Simulation summary

## Ce2N2Se [P-3m1], -2% biaxial strain in the (0001) plane
PET-OMat-S (machine-learned potential) results
remark: without LO-TO splitting
highest zone-center phonon frequency: 430 cm⁻¹

## hexagonal GaAu [P6₃/mmc]
HSE06 hybrid DFT results
remark: without LO-TO splitting
highest zone-center phonon frequency: 155 cm⁻¹

## rhombohedral Al₃CuTi₂ [R-3m]
MACE-MPA-0 (machine-learned potential) results
remark: without LO-TO splitting
highest zone-center phonon frequency: 469 cm⁻¹

## monoclinic Ba₂N₂H [C2/c]
r2SCAN meta-GGA results
remark: without LO-TO splitting
highest zone-center phonon frequency: 1309 cm⁻¹

## tetragonal MgCd₂STe₂ [I-4m2]
DFT (PBEsol) results
remark: without LO-TO splitting
highest zone-center phonon frequency: 284 cm⁻¹

## B19 PdTi [Pmma]
HISS results
remark: without LO-TO splitting
highest zone-center phonon frequency: 256 cm⁻¹

## cubic WVSr₂O₆ [Fm-3m]
MACE-MPA-0 (machine-learned potential) results
remark: not the ground state; without LO-TO splitting
highest zone-center phonon frequency: 614 cm⁻¹

## Mo2Al2C [P63/mmc]
PET-OMAD-S (machine-learned potential) results
remark: without LO-TO splitting
highest zone-center phonon frequency: 666 cm⁻¹

## tetragonal Rh₄ZrMg₃ [P4/mmm]
MACE-MPA-0 (machine-learned potential) results
remark: without LO-TO splitting
highest zone-center phonon frequency: 314 cm⁻¹

## CuAu2 [C2/m]
EAM (force field) results
remark: without LO-TO splitting
highest zone-center phonon frequency: 168 cm⁻¹

## RbBaSb [P63/mmc]
r2SCAN meta-GGA results
remark: without LO-TO splitting
highest zone-center phonon frequency: 135 cm⁻¹

## tetragonal ScMgSi₂ [P4/mmm]
HSE06 hybrid DFT results
remark: without LO-TO splitting
highest zone-center phonon frequency: 326 cm⁻¹

## monoclinic GaCsSe₂ [C2/c]
r2SCAN meta-GGA results
remark: without LO-TO splitting
highest zone-center phonon frequency: 288 cm⁻¹

## orthorhombic ordered In₀.₄Al₀.₄Ga₀.₂Sb₀.₈As₀.₂ [Imm2]
SevenNet-l3i5 (machine-learned potential) results
remark: without LO-TO splitting
highest zone-center phonon frequency: 282 cm⁻¹

## Ge [P43212]
DFT (PBEsol) results
remark: without LO-TO splitting
highest zone-center phonon frequency: 283 cm⁻¹
measured: Ge (Fd-3m): highest zone-centre phonon 300 cm⁻¹ (at room temperature, by Raman spectroscopy, on intrinsic Ge)

## orthorhombic Au₂Cs₃I [Immm]
vdW-DF3-opt1 results
remark: without LO-TO splitting
highest zone-center phonon frequency: 94 cm⁻¹